Calculations on TiW (space group Cmmm) (+3.6% uniaxial strain along [001]) with PBE yield a lowest optical phonon frequency at Γ (imaginary shown as negative) of 137.5 1/cm.
Calculations on orthorhombic tridymite (SiO₂) (space group C222₁, No. 20) (-2% biaxial strain parallel to (001)) with HSE06@PBE yield a computed direct gap E_g,dir of 7.378 eV. As measured, unstrained SiO2 (P42/mnm) has an optical gap of 8.75 eV (single crystal, 290 K, optical absorption threshold).
With PET-OMAD-S (machine-learned potential), we obtain for AlTiNbC (space group P3m1, No. 156) an incompressibility of 146 GPa. In experiments on AlTiNbC (alloy, P63/mmc), the bulk modulus is 183 GPa (synchrotron XRD in diamond anvil cell).
Calculations on trigonal Te (space group P3121) with PBE+D3 yield a G_H of 20.46 GPa, an E_VRH of 49.97 GPa, an elastic stiffness c11 of 45.09 GPa, an elastic stiffness c12 of 10.55 GPa, an elastic stiffness c13 of 25.59 GPa and an elastic stiffness c33 of 75.17 GPa. When it is measured, the shear modulus is 16 GPa (trigonal), the Young's modulus is 41 GPa, the C11 is 33 GPa (single crystal), the C12 is 9 GPa (single crystal, 293 K, ultrasonic), the C13 is 24.5 GPa (single crystal) and the C33 is 71.7 GPa (trigonal, single crystal, 298 K).
Calculations on A15 V3Si (space group Pm-3n) with PBEsol yield an average DOS within approximately ±0.2 eV of the Fermi level of 1.520 states/eV per atom.
Calculations on MoVP₂ (space group P6̄m2, No. 187) with MACE-MPA-0 (machine-learned potential) yield an incompressibility of 161 GPa.
With PBEsol, we obtain for a sheet of BiInSb2Te6 (+1.2% biaxial strain in its plane) an E_strained − E_unstrained of 1.655 meV per atom and a mean normal membrane stress (tension positive) of 0.838 N/m.
Calculations on 1T-SnSSe with PBE+D3(BJ) yield a lattice parameter a of 3.754 Å, a unit cell dimension c of 5.909 Å, a mass per unit volume of 5.289 g/cc, an average nearest-neighbor distance of 2.643 Å, a minimum first-shell coordination distance d_min of Se of 2.699 Å and a maximum distance from Se to its first-shell neighbors of 2.699 Å.
With optB88-vdW, we obtain for SnGe7Si2 (space group R3m) an average DOS within approximately ±0.2 eV of the Fermi level of 0.045 states/eV per atom.
With rev-vdW-DF2, we obtain for MoSnS4 (space group P-6m2) an elastic stiffness c11 of 171.1 GPa, an elastic stiffness c12 of 53.42 GPa, an elastic stiffness c13 of 12.74 GPa, an elastic stiffness c33 of 49.13 GPa and an elastic stiffness c44 of -26.62 GPa.
With revTPSS, we obtain for CoPtGe₂ (space group Pmc2₁, No. 26) (remark: doubtful: it includes the strain energy of another functional's geometry) a ΔE_f of -0.43 eV per atom.
Calculations on ZrSSe (space group P3m1) with PBE+D3(BJ) yield an elastic stiffness c33 of 46.81 GPa and an elastic stiffness c44 of 13.39 GPa.